- Sr2CuN2 (I4/mmm, No. 139): GGA-PBEsol (ρλ)_ab 16.66 10⁻¹⁶ Ω m², ρ0λ along c 25.89 10⁻¹⁶ Ω m², isotropic Poisson ratio (VRH) 0.291, longitudinal wave speed cL in a polycrystal 5.027 km/s, vt (polycrystal) 2.730 km/s, ΘD (elastic) 347.8 K
- TiIrAuCu (Pmmm), on the lattice of TiIrRhCu: r²SCAN N(E) within ~0.2 eV of EF 0.689 states/eV per atom, average electron speed at the Fermi level 3.187 10⁵ m/s, direction-averaged ωp 4.136 eV, ⟨ρλ⟩ (orientational average) 11.53 10⁻¹⁶ Ω m²
- GaAl2BN4 (I-42m, No. 121), external pressure of 6 GPa: r²SCAN (remark: without LO-TO splitting) highest optical phonon frequency at Γ 833 1/cm
- NiAs-type SnCu (P63/mmc, No. 194), +2.4% (10-10) biaxial strain, out-of-plane dimension fixed: LDA N(E) within ~0.2 eV of EF 0.346 states/eV per atom, average electron speed at the Fermi level 11.40 10⁵ m/s
- ZrRh2Li (P4/mmm, No. 123): rev-vdW-DF2 (remark: without LO-TO splitting) highest optical phonon frequency at Γ 446 1/cm
- KLiZnO2 (P3m1, No. 156): PET-OMAD-S (machine-learned potential) GH 43.78 GPa, E_Hill 109.2 GPa, c11 131.2 GPa, c12 46.87 GPa, c13 37.85 GPa, c33 141.6 GPa
- InGa2Sb3 (Pmm2): revTPSS (remark: doubtful: it includes the strain energy of another functional's geometry) E_f -0.06 eV per atom
- HfNb2Ru3 (P4/mmm, No. 123): HSE N(E) within ~0.2 eV of EF 0.697 states/eV per atom
- Cu2CrO2 (P-3m1, No. 164): r²SCAN (remark: not the ground state) E_f -1.29 eV per atom
- MgCd2O3 (P-3m1, No. 164): r²SCAN+rVV10 calculated direct gap Eg,dir 1.202 eV
- zinc-blende BP (F-43m), +2% uniaxial strain along [110], other dimensions held: B1WC calculated energy gap 1.89 eV; vs expt.: unstrained BP (zinc blende, F-43m): band gap 2.0 eV
- PtCu2Al2 (P3m1): PET-MAD-S 1.6 (machine-learned potential) GH 52.25 GPa, E_Hill 138.0 GPa, c11 198.0 GPa, c12 101.9 GPa, c13 68.65 GPa, c33 284.9 GPa
- Pt2Au (Fd-3m, No. 227): AM05 mean atomic volume 16.6 Å³ per atom
- ordered Sr2OI1.5Br0.5 (Cm, No. 8): WC mean atomic volume 29.7 Å³ per atom
- YIn2BiSeS3 (Pm, No. 6): r²SCAN lowest zone-center optical phonon frequency (negative if imaginary) 37.07 1/cm
- Pb2HfOS3 (Immm), on the lattice of Ba2HfOS3: HSE lowest zone-center optical phonon frequency (negative if imaginary) -135.9 1/cm
- KInO2 (P63/mmc, No. 194), +2% (11-20) biaxial strain, out-of-plane dimension fixed: MACE-MPA-0 (machine-learned potential) energy relative to the unstrained structure 6.692 meV atom⁻¹, mean in-plane normal stress in the tension-positive convention 3.367 GPa
- MnHfF6 (P-1, No. 2): HSE (remark: doubtful) hole effective mass mh* harmonically averaged over directions 1.632 m_e, max. Γ phonon freq. (computed cell) 650.4 1/cm, largest single-site spin moment (m_max) 4.492 μB
- RbSrCO3F (P-6m2, No. 187), +1% biaxial strain parallel to (10-10): r²SCAN lowest zone-center optical phonon frequency (negative if imaginary) 84.88 1/cm, average high-frequency dielectric constant 2.297, long-wavelength refractive index n∞ averaged over polarisation directions 1.516
- SnO (Pmn21), +2% biaxial strain in the (001) plane: HSE06+BSE real part of the complex refractive index at 589 nm with excitonic effects 3.065; vs expt.: unstrained SnO (P4/nmm): refractive index 2.78 (at 589 nm)
- Ta2Mn (P21/m, No. 11): LDA mean atomic volume 14.8 Å³ per atom
- K2HgBr3Cl (Cm, No. 8): GGA-PBEsol mean atomic volume 31.9 Å³ per atom
- YPd2Al (R-3m, No. 166): PET-MAD-S 1.6 (machine-learned potential) lowest zone-center optical phonon frequency (negative if imaginary) 123.9 1/cm
- NiCu2 (C2/m, No. 12), constrained to the PtCu2 lattice: r²SCAN+rVV10 (remark: doubtful: the average over energy may be far from the value at the Fermi level itself, and can even change the other way) N(E) within ~0.2 eV of EF 0.860 states/eV per atom
- Ba2OsH6 (Fm-3m): WC E_f -0.57 eV per atom
- Sn2PtS4Se2 (P3m1, No. 156): PET-OMat-S+D3(BJ) (machine-learned potential) mean atomic volume 21.6 Å³ per atom
- half-Heusler YPdSb, -3.6% biaxial strain parallel to (001): GGA-PBEsol energy relative to the unstrained structure 34.18 meV atom⁻¹, mean in-plane normal stress in the tension-positive convention -6.789 GPa
- Ag2ZnGeTe4 (I-42m, No. 121): GGA-PBEsol c33 64.62 GPa, c44 22.56 GPa, isotropic Poisson ratio (VRH) 0.356, longitudinal wave speed cL in a polycrystal 3.396 km/s, vt (polycrystal) 1.604 km/s, ΘD (elastic) 173.4 K
- ordered SrMg0.5Zn0.5 (P4/mmm, No. 123), shear strain of +3.38% between the [100] and [001] directions: HISS (remark: without LO-TO splitting) highest optical phonon frequency at Γ 168 1/cm
- NbPtSi (P4/nmm, No. 129): GGA-PBEsol mean atomic volume 15.3 Å³ per atom; vs expt.: NbPtSi (Pnma): volume 15.00 Å³/atom (diffraction)
- LiAlO2 (I-42d): GGA-PBEsol mean atomic volume 10.1 Å³ per atom; vs expt.: LiAlO2 (P41212): volume 10.52 Å³/atom (diffraction)
- SrMg2In (F-43m, No. 216): GGA-PBEsol lowest zone-center optical phonon frequency (negative if imaginary) 110.5 1/cm, dimensionless electron–phonon coupling λel-ph 0.326, mean free path le of conduction electrons at 300 K 11.32 nm